Calculated properties

Q: What does BEEF-vdW give for phi-AgIn2?
A: The V/N is 25 Å^3/atom.
Experimentally, it has a volume of 22.17 Å³/atom (diffraction).

Task: estimate the SOGGA11 result for tetragonal KBiHf2O6 (space group P4mm).
Answer: lowest optical phonon frequency at Γ (imaginary shown as negative) 19.63 cm⁻¹, mean clamped-ion dielectric constant 4.516, directionally averaged long-wavelength refractive index 2.125 and double refraction (ne − no) 0.007

Q: What does DFT-r2SCAN give for Li3TaO4 (space group C2/m)?
A: The a is 9.821 Å, the b-axis lattice constant is 3.041 Å, the lattice constant c is 5.113 Å, the mass per unit volume is 5.921 g/cm^3, the mean NN distance is 1.985 Å and the β angle of the conventional unit cell is 102.5 degrees.

Task: estimate the optB86b-vdW result for rhombohedral InAl4P4As (space group R3m) (under uniaxial strain of -2% in the [1-100] direction).
Answer: calculated band gap Eg 1.0 eV

Task: estimate the WC result for tetragonal WCuAl2 (space group I4/mmm).
Answer: electronic DOS in a window of about ±0.2 eV centered on the Fermi energy 0.975 states/eV per atom and mean carrier speed at the Fermi energy 2.279 10⁵ m/s

Task: estimate the DFT-PBEsol result for NbCu2 (space group I4/mmm) (remark: without LO-TO splitting).
Answer: top zone-centre optical mode 229 cm⁻¹

Task: estimate the DFT-r2SCAN result for trigonal In2NP (space group P3m1) (ε_biax = +0.75% in the (0001) plane).
Answer: V/N 21 Å^3/atom

Q: What does DFT-PBEsol give for tetragonal Pd5GeSi4 (space group P4/mmm) (lattice parameters set to Ru5GeSi4 values)?
A: The phonon-limited basal-plane resistivity at 300 K is 10.63 micro-ohm cm, the phonon-limited electrical resistivity ρc at 300 K is 14.73 micro-ohm cm, the λe-ph is 0.442 and the 300 K electron mean free path is 8.762 nm.

Task: estimate the r2SCAN+D3(BJ)-ATM result for rhombohedral VNbMoP3 (space group R3) (ε_biax = +1.6% in the (0001) plane).
Answer: V/N 15 Å^3/atom

Task: estimate the rVV10 result for massicot (PbO).
Answer: V/N 20 Å^3/atom
Measurements on it find a volume of 19.08 Å³/atom (diffraction).

Task: estimate the DFT-PBEsol result for orthorhombic HfSnO4 (space group Cmmm).
Answer: G_VRH 97.05 GPa, Hill-averaged Young's modulus 252.1 GPa, Poisson's ratio νH in the Hill approximation 0.299, longitudinal sound velocity vl (polycrystalline) 6.451 km/s and transverse elastic wave velocity in the polycrystal 3.457 km/s

Task: estimate the r2SCAN+rVV10 result for NiPtAu2 (space group P2/m).
Answer: net magnetization 0.3 μB per atom

Task: estimate the DFT-HSE06 result for monoclinic ScHfZr3 (space group Cm) (ε_biax = +2.4% in the (001) plane).
Answer: electronic DOS in a window of about ±0.2 eV centered on the Fermi energy 1.163 states/eV per atom, energy relative to the unstrained structure 11.65 meV per atom and mean in-plane normal stress in the tension-positive convention 3.189 GPa

Task: estimate the DFT (LDA) result for hexagonal CuSnO2 (space group P63/mmc).
Answer: net magnetization 0.0 μB per atom

Task: estimate the DFT-r2SCAN result for rhombohedral LiScSn2O6 (space group R3).
Answer: calculated min. direct gap 3.499 eV

Task: estimate the HISS result for tetragonal NbRh (space group P4/mmm).
Answer: electronic DOS in a window of about ±0.2 eV centered on the Fermi energy 0.665 states/eV per atom and mean carrier speed at the Fermi energy 7.361 10⁵ m/s

Q: What does DFT (LDA) give for orthorhombic TiWPtAl3 (space group Amm2)?
A: The electronic DOS in a window of about ±0.2 eV centered on the Fermi energy is 0.368 states/eV per atom.

Task: estimate the DFT-HSE06 result for trigonal MgTlO6Br (space group P312).
Answer: C44 28.24 GPa, Poisson's ratio νH in the Hill approximation 0.340, longitudinal sound velocity vl (polycrystalline) 5.537 km/s, transverse elastic wave velocity in the polycrystal 2.729 km/s and elastic-constant Debye temperature TD 406.0 K

Q: What does DFT-PBEsol give for LaSbAs2O8 (space group I-4)?
A: The effective mass of electrons is 0.70 mₑ.

Q: What does DFT (LDA) give for tetragonal YIr2B2C (space group I4/mmm)?
A: The electronic DOS in a window of about ±0.2 eV centered on the Fermi energy is 0.331 states/eV per atom.

Task: estimate the PBEsol+SOC result for orthorhombic TiAu5 (space group Cmmm).
Answer: electronic DOS in a window of about ±0.2 eV centered on the Fermi energy 0.762 states/eV per atom, max. atomic spin moment ms 0.407 μB and maximum magnitude of the site-projected orbital moment 0.013 μB

Task: estimate the rev-vdW-DF2 result for monoclinic W2Mo2Te5Se3 (space group Pm).
Answer: E_form -0.2 eV/atom

Task: estimate the rev-vdW-DF2 result for triclinic Cd2MgZn3Se6 (space group P1).
Answer: calculated min. direct gap 1.039 eV

Task: estimate the DFT-PBEsol result for tetragonal Fe7CoN2 (space group I4/mmm) (remark: doubtful: two programs disagree under PBEsol).
Answer: V/N 10 Å^3/atom

Q: What does DFT-PBEsol give for tetragonal Ba2ZrTiN4 (space group P4mm) (ε_biax = +2.4% in the (001) plane)?
A: The lowest optical phonon frequency at Γ (imaginary shown as negative) is 76.25 cm⁻¹.

Q: What does rVV10 give for trigonal Ti4S5Te3 (space group P3m1)?
A: The E_form is -1.1 eV/atom.

Task: estimate the DFT-HSE06 result for MgCrO4 (space group P21/c).
Answer: V/N 24 Å^3/atom
As measured, MgCrO4 (Cmcm) has a volume of 11.78 Å³/atom (diffraction).

Q: What does EAM (force field) give for orthorhombic ZrPd6Pt2 (space group Immm)?
A: The V/N is 16 Å^3/atom.

Q: What does LAK give for hexagonal YIr2Al3 (space group P6/mmm)?
A: The E_form is -1.0 eV/atom.

Task: estimate the GW (G₀W₀@HSE06) result for 6H-SiC.
Answer: calculated band gap Eg 3.2 eV
Experimentally, it has a band gap of 3.02 eV (6H, low temperature).

Task: estimate the PET-OMAD-S (machine-learned potential) result for wurtzite BeO.
Answer: V/N 7 Å^3/atom
Measurements on it find a volume of 6.90 Å³/atom (diffraction).

Q: What does r2SCAN+rVV10 give for trigonal HfZrPtSe6 (space group P3m1) (ε_biax = -0.5% in the (0001) plane)?
A: The εzz (z normal to the (0001) plane) is 0.382 %.